Computed values

monoclinic ordered Ga$_{0.6}$Al$_{0.4}$Sb (Cm), Hg$_\text{Ga}$ (site 2 of 3), sublattice concentration 1/9; LDA; calculated occupied-unoccupied gap: 0.000 eV
2H-CdI$_{2}$, 2D sheet, 2-layer slab; MS2; CBM depth below vacuum: 3.79 eV
monoclinic ordered In$_{0.25}$Ga$_{0.75}$Se$_{0.5}$S$_{0.5}$ (Pm), 2D sheet, 2-layer slab; HSE06@PBE; calculated energy gap: 2.32 eV
willemite-II Si$_{3}$N$_{4}$, H$_\text{i}^{0}$, in the nitrogen-rich limit, using a cell of 28 atoms; PET-OMat-S (machine-learned potential); ΔE$_{f}$: 0.99 eV
orthorhombic Si$_{2}$P$_{2}$S (Cmc2$_{1}$); GLLB-SC; electron effective mass m*: 0.36 m₀
rhombohedral TaS$_{2}$ (R$\bar{3}$m), 2D sheet, 2-layer slab; PBE+D3(BJ); WF: 5.10 eV; vs measured: TaS2 (P63/mmc): work function 5.6 eV
Cu4Zn2ZrGeS8 (Amm2); PBEsol; mean interatomic distance between germanium and its 4 nearest neighbouring atoms: 2.286 Å
Heusler LiIrGa$_{2}$, (110) face, d$_{slab}$ = 6.4 Å; PET-OMAD-S (machine-learned potential); surface energy: 1.01 J/m2
monoclinic ordered In$_{0.5}$Ga$_{0.5}$Se (Pm); PBE+D3(BJ); calculated energy gap: 0.47 eV
TiBr$_{3}$, 2D sheet; r2SCAN; maximum atom-resolved spin moment: 0.837 Bohr magnetons
monoclinic YVS$_{6}$ (Pm), 2D sheet, 1-layer-thick film; rev-vdW-DF2; DOS near E$_{F}$ (about ±0.2 eV): 0.295 states/eV per atom
orthorhombic MgHfB$_{4}$ (Pmmm), Cd$_\text{Mg}$, sublattice concentration 1/4; r2SCAN; ΔE$_{sub}$: 2.54 eV
skutterudite CoSb$_{3}$, V$_\text{Sb}^{0}$, in the antimony-rich limit, using a cell of 32 atoms; r2SCAN; ΔE$_{f}$: 2.94 eV
TiMo (Cmmm), neutral Ti vacancy, 32-atom cell; r2SCAN; mean outward displacement of first-shell atoms from the defect site: -0.040 Å; largest host-atom relaxation distance: 0.148 Å
TiPtSe4 (P-3m1); r2SCAN+rVV10; DOS near E$_{F}$ (about ±0.4 eV): 0.258 states/eV per atom
trigonal ordered PtSe$_{0.25}$S$_{1.75}$ (P3m1), 2D sheet, 1-layer-thick film; LDA (remark: doubtful: it includes the strain energy of another functional's geometry); enthalpy of formation: -0.45 eV/atom